Computed values

TiSnS<sub>4</sub> (P222<sub>1</sub>, orthorhombic), 2 + 2 superlattice by GGA-PBEsol → electron band mass 0.66 m_0
Hf<sub>2</sub>Zr<sub>2</sub>C (P4/mmm, tetragonal), 1 + 1 superlattice by HSE → calculated bandgap energy 0.00 eV
TiNbAl2 (P4/mmm), 1 + 1 superlattice by HSE → calculated bandgap energy 0.00 eV
Ta<sub>3</sub>FeNi (Cmmm, orthorhombic), 1 + 1 superlattice by GGA-PBEsol → mean interatomic distance between iron and its 9 nearest neighbouring atoms 2.603 Å
InSeH (Pm) by HSE06+D3 → ρ<sub>calc</sub> 4.278 g/cm^3, mean nearest-neighbor separation 2.008 Å, lattice parameter a 4.023 Å, lattice parameter b 10.79 Å, c 4.023 Å, lattice angle β of the conventional cell 120.0 degrees
cuprous aluminum tetrabromide (I-4, tetragonal) by GGA-PBEsol → ΔH<sub>f</sub> -0.97 eV atom⁻¹
LaBr2I (P21/m) by DSH → calculated bandgap energy 4.64 eV
Ti<sub>2</sub>Rh (C2/m, monoclinic) by HSE → ΔH<sub>f</sub> -0.61 eV atom⁻¹
Al<sub>2</sub>Ga<sub>2</sub>Se<sub>3</sub>STe<sub>2</sub> (Cm, monoclinic), 1 + 1 superlattice by SevenNet-l3i5 (machine-learned potential) → arithmetic mean of the Voigt and Reuss shear moduli 11.91 GPa, modulus of elasticity (Hill average) 30.65 GPa, largest normal-mode wavenumber at the simulation cell's Brillouin-zone center 407.5 cm-1, Poisson's ratio (Voigt–Reuss–Hill average) 0.286, polycrystalline longitudinal sound velocity 3.132 km s⁻¹, transverse sound velocity v<sub>t</sub> of the polycrystalline aggregate 1.714 km s⁻¹
K6OSe2 (P-3m1) by optB88-vdW → hole conductivity effective mass (directional harmonic mean) 1.353 m_0
BaSrIn<sub>2</sub>Sn<sub>2</sub>H<sub>2</sub> (Pc, monoclinic), 2 + 2 superlattice by SevenNet-l3i5 (machine-learned potential) → atomic volume 26.8 Å^3/atom
W<sub>4</sub>BC (Pca2<sub>1</sub>, orthorhombic), 2 + 2 superlattice by MS2 (remark: doubtful: it includes the strain energy of another functional's geometry) → ΔH<sub>f</sub> 0.01 eV atom⁻¹
SrRhNiBi<sub>2</sub> (P4/nmm, tetragonal) by AM05 → density of states within about 0.4 eV of the Fermi energy 0.676 states/eV per atom
TiVB<sub>2</sub> (Amm2, orthorhombic), 3 + 3 superlattice by GGA-PBEsol → calculated bandgap energy 0.00 eV
SrIr<sub>2</sub>B<sub>2</sub> (Fddd, orthorhombic) by SevenNet-l3i5 (machine-learned potential) → atomic volume 15.6 Å^3/atom [measured: volume 15.19 Å³/atom (diffraction)]
SrMg<sub>3</sub>Ag<sub>2</sub> (P6/mmm, hexagonal) by LDA (VWN) → density of states within about 0.4 eV of the Fermi energy 0.526 states/eV per atom
alpha-SnS (Pnma) by rev-vdW-DF2 → ΔH<sub>f</sub> -0.60 eV atom⁻¹ [measured: formation enthalpy -100 kJ/mol, or -0.5182 eV/atom (298 K)]
CsKCAs<sub>2</sub> (Cm, monoclinic), 3 + 3 superlattice by HSE → ρ<sub>calc</sub> 2.973 g/cm^3, mean nearest-neighbor separation 2.335 Å, lattice parameter a 7.480 Å, lattice parameter b 7.316 Å, c 20.48 Å, lattice angle β of the conventional cell 93.38 degrees
Si<sub>4</sub>N<sub>4</sub>SO (Cm, monoclinic) by HSE → atomic volume 12.4 Å^3/atom
MnNiN (P2/m, monoclinic), 1 + 1 superlattice by optB86b-vdW → density of states within about 0.4 eV of the Fermi energy 0.687 states/eV per atom, near-E<sub>F</sub> spin polarization -9.07 %, highest spin magnetic moment among all atomic sites 1.644 μ_B
Sr<sub>2</sub>MgGa<sub>7</sub> (P-4m2, tetragonal) by GGA-PBEsol → atomic volume 21.3 Å^3/atom
Zr<sub>4</sub>TaWAu<sub>2</sub> (Pmma, orthorhombic), 2 + 2 superlattice by vdW-DF3-opt1 → density of states within about 0.4 eV of the Fermi energy 0.923 states/eV per atom
dirubidium manganese tetrachloride (I4/mmm, tetragonal) by DD-r2SCANH (remark: not the ground state) → total magnetic moment per atom 0.71 μB per atom
Zr<sub>2</sub>Sn<sub>2</sub>S<sub>5</sub>Se<sub>2</sub>Te (P3m1, trigonal), 2 + 2 superlattice by HSE06+D3(BJ) → calculated bandgap energy 0.00 eV
Sr<sub>2</sub>Ag<sub>4</sub>ZnGe<sub>3</sub> (P-4m2, tetragonal) by HSE03 → atomic volume 22.1 Å^3/atom
HfRuGe (Pnma, orthorhombic) by PET-OMAD-S (machine-learned potential) → atomic volume 16.1 Å^3/atom
Ti<sub>2</sub>Fe<sub>2</sub>Ni<sub>2</sub>GaAl (P-4m2, tetragonal) by GGA-PBEsol → density of states within about 0.4 eV of the Fermi energy 0.726 states/eV per atom, near-E<sub>F</sub> spin polarization 11.50 %, highest spin magnetic moment among all atomic sites 0.476 μ_B
Hg<sub>2</sub>SnGeAs<sub>2</sub>P<sub>2</sub> (C2, monoclinic), 1 + 1 superlattice by MACE-MPA-0 (machine-learned potential) → bulk modulus B 55 GPa
oP10-chromium tetraboride by HSE → density of states within about 0.4 eV of the Fermi energy 0.065 states/eV per atom
CsPbAs (R3m, rhombohedral) by LAK → ΔH<sub>f</sub> -0.47 eV atom⁻¹
Ba<sub>2</sub>GaNbO<sub>6</sub> (Fm-3m, cubic) by N12 → atomic volume 12.8 Å^3/atom
FeIr<sub>4</sub>ZnGa<sub>2</sub> (P4/mmm, tetragonal) by LDA → ΔH<sub>f</sub> -0.26 eV atom⁻¹